First-principles data

Calculations on pyrite-type tin dioxide (Pa-3) with HSE06 yield a volume of 11.0 Å³ per atom. When SnO2 (P42/mnm) is measured, the volume is 11.91 Å³/atom (diffraction).